DFT results

orthorhombic Ba<sub>3</sub>WN<sub>4</sub> (Pbca) by r2SCAN meta-GGA → ΔH<sub>f</sub> -1.14 eV per atom
tetragonal Li<sub>8</sub>PbHg<sub>4</sub>Sn<sub>3</sub>Te<sub>16</sub> (P-4) by r2SCAN+rVV10 → ΔH<sub>f</sub> -0.53 eV per atom
monoclinic Ba<sub>2</sub>C<sub>3</sub> (C2/m) by r2SCAN+rVV10 → ΔH<sub>f</sub> -0.15 eV per atom
monoclinic Cr<sub>2</sub>Ti<sub>2</sub>O<sub>7</sub> (P2<sub>1</sub>/c) by r2SCAN+U → ΔH<sub>f</sub> -2.83 eV per atom
tetragonal Ga<sub>2</sub>Al<sub>7</sub> (P4/mmm) by r2SCAN meta-GGA → ΔH<sub>f</sub> 0.02 eV per atom
orthorhombic CsPt<sub>2</sub>Ge<sub>2</sub> (Imma) by r2SCAN meta-GGA → ΔH<sub>f</sub> -0.52 eV per atom
La3Al4 (Cmcm) by r2SCAN meta-GGA → ΔH<sub>f</sub> -0.41 eV per atom
rhombohedral Mn<sub>2</sub>CrTaO<sub>6</sub> (R32) by r2SCAN+U → ΔH<sub>f</sub> -2.49 eV per atom
CaNiSb (P-6m2), no spin by r2SCAN meta-GGA → ΔH<sub>f</sub> -0.70 eV per atom
rhombohedral Sc<sub>2</sub>CSb (R-3m) by r2SCAN meta-GGA → ΔH<sub>f</sub> -0.86 eV per atom
rhombohedral Ta<sub>2</sub>C<sub>3</sub> (R-3m) by r2SCAN meta-GGA → ΔH<sub>f</sub> -0.12 eV per atom
orthorhombic LuNi (Pnma) by r2SCAN meta-GGA → ΔH<sub>f</sub> -0.45 eV per atom [experiment: formation enthalpy -94.59 kJ/mol (powder, high-temperature direct synthesis calorimetry)]
orthorhombic TaNbIr (Cmmm) by r2SCAN meta-GGA → ΔH<sub>f</sub> -0.58 eV per atom
LiBaGaAl2N4 (P42/m) by r2SCAN+rVV10 → ΔH<sub>f</sub> -1.12 eV per atom
tetragonal TaGaSb (P4/nmm) by GGA-PBEsol → ΔH<sub>f</sub> -0.19 eV per atom
Gd2Pd2O7 (Fd-3m) by r2SCAN meta-GGA → ΔH<sub>f</sub> -2.08 eV per atom